Simulation summary

We ran HSE06 on beta-manganese dioxide (No. 136) and found that its magnetic moment is 0.00 μB/atom.

When Fe10Ga4GeV5 (No. 87) is calculated with r²SCAN, the shear modulus is 97 GPa and the Young's modulus is 241 GPa.

When delta-aluminium oxyhydroxide (No. 31) is calculated with r²SCAN+rVV10, the density is 3.56 g/cm³, the energy above competing phases is 23 meV/atom and the cohesive energy is 5.47 eV/atom. When AlO(OH) (Pmn21) is measured, the density is 3.533 g/cm³ (δ).

We ran r²SCAN on FeSiTb (No. 62) and found that its volume is 18.0 Å³/atom.

When Mg2MoO5 (C2/c) is calculated with r²SCAN, the density is 4.27 g/cm³, the energy above competing phases is 39 meV/atom and the cohesive energy is 5.48 eV/atom.

When Cu4FeGaO11Rh4 (No. 156) is calculated with r²SCAN+U, the shear modulus is 50 GPa and the Young's modulus is 137 GPa.

When B2O2S (P63/m) is calculated with r²SCAN+rVV10, the magnetic moment is 0.00 μB/atom.

When indium vanadate (InVO4) (No. 88) is calculated with PBEsol, the volume is 10.9 Å³/atom. When InVO4 (Cmcm) is measured, the volume is 13.53 Å³/atom (diffraction).